Calculated properties

HfVSi₂ (space group Pmmm)
functional: PBE
volume: 15.3 Å³/atom

VAl₃O₆ (space group R3), under biaxial strain of -1% in the (0001) plane
functional: PBE
volume: 9.0 Å³/atom

ordered Rb₀.₅Li₀.₅TaO₃ (space group Fm3̄m), at a pressure of 10 GPa
functional: PET-OMat-S (machine-learned potential)
volume: 12.3 Å³/atom

Rb4PCl (space group P-6m2), at 0.5 GPa
functional: PET-OMat-S (machine-learned potential)
volume: 36.7 Å³/atom

MgZn3O4 (space group P-4m2)
functional: rigid-ion Morse (force field)
volume: 11.8 Å³/atom

WIn2B2 (space group Imm2)
functional: PBEsol
volume: 15.4 Å³/atom

β-Co
functional: r²SCAN
volume: 10.9 Å³/atom
measured: volume = 11.13 Å³/atom (diffraction)

RbPdIn (space group F4̄3m), at a pressure of 1.5 GPa
functional: MS2
volume: 28.8 Å³/atom

PdNi (space group Pm3̄m)
functional: PBEsol
volume: 12.7 Å³/atom

EuOs₂B₂ (space group Fddd)
functional: PBE+U
volume: 15.4 Å³/atom

GeBiSbTe₄ (space group R3m), under biaxial strain of -1% in the (0001) plane
functional: PBEsol
volume: 29.5 Å³/atom

Ta₃V₇Ge₆ (space group P6̄2m)
functional: PBEsol
volume: 14.5 Å³/atom

beta-NaS (space group P6₃/mmc), at a pressure of 6 GPa
functional: SevenNet-l3i5 (machine-learned potential)
volume: 19.1 Å³/atom
measured: NaS (R-3m) at ambient pressure: volume = 26.23 Å³/atom (diffraction)

cubic LaAlO3 (space group Pm-3m), -1.5% uniaxial strain along [110]
functional: PBE
volume: 11.0 Å³/atom
measured: unstrained LaAlO3 (Pm-3m): volume = 11.11 Å³/atom (diffraction)

Ruddlesden–Popper Li₂SrNb₂O₇ (space group I4/mmm), under biaxial strain of +1.5% in the (001) plane
functional: MACE-MPA-0 (machine-learned potential)
volume: 12.6 Å³/atom
measured: unstrained Li2SrNb2O7 (I4/mmm): volume = 11.76 Å³/atom (diffraction)

ordered Ga₀.₅Al₀.₅N (space group P3m1)
functional: LDA
volume: 10.9 Å³/atom

AuCrTe₂ (space group P3̄m1), under biaxial strain of +1% in the (112̄0) plane
functional: PET-OMat-S (machine-learned potential)
volume: 23.9 Å³/atom

Al₃PAs₂ (space group P3m1), under biaxial strain of +1% in the (0001) plane
functional: PET-MAD-S 1.6 (machine-learned potential)
volume: 22.4 Å³/atom

ScGe₂NbO₆ (space group Amm2), under biaxial strain of -1% in the (001) plane
functional: PBEsol
volume: 13.2 Å³/atom

cubic perovskite PbSnO₃
functional: CHGNet 0.3.0 (machine-learned potential)
volume: 14.1 Å³/atom
measured: PbSnO3 (Fd-3m): volume = 15.39 Å³/atom (diffraction)

zinc-blende InN
functional: MS2
volume: 15.5 Å³/atom
measured: InN (P63mc): volume = 15.39 Å³/atom (diffraction)

ordered Hf₀.₅Ti₀.₅N (space group Pmmn), under biaxial strain of -1.5% in the (001) plane
functional: PBEsol
volume: 10.2 Å³/atom

Ba₃HfTi₂O₉ (space group P4mm), uniaxial [001] strain of -3%
functional: MACE-MPA-0 (machine-learned potential)
volume: 13.6 Å³/atom

ordered W₀.₅Mo₀.₅S₂ (space group P6̄m2), under biaxial strain of +1.5% in the (0001) plane
functional: PBE+D3(BJ)
volume: 17.8 Å³/atom

zinc-blende AlP, under biaxial strain of -1.6% in the (001) plane
functional: GFN1-xTB (tight binding)
volume: 21.1 Å³/atom

Mg3Al5 (space group P2/m)
functional: PBEsol
volume: 18.2 Å³/atom

ordered Sn₀.₃₇₅Si₀.₆₂₅ (space group Pm)
functional: PBE
volume: 25.6 Å³/atom

HfTaNb₂N₄ (space group P6̄m2), ordered P6̄m2 structure with 20% unlike-atom pairs
functional: r²SCAN
volume: 10.9 Å³/atom

ZrNb₃C₄ (space group R3̄m)
functional: PBEsol
volume: 11.4 Å³/atom

ordered Ta₀.₂₅Nb₀.₇₅As₀.₅P₀.₅ (space group Cm)
functional: PET-OMat-S (machine-learned potential)
volume: 16.9 Å³/atom

SrCaCo₂O₅ (space group Pmmm)
functional: PBEsol
volume: 11.5 Å³/atom

InBiS₂ (space group P6̄m2), at a pressure of 3 GPa
functional: PET-OMat-S (machine-learned potential)
volume: 27.3 Å³/atom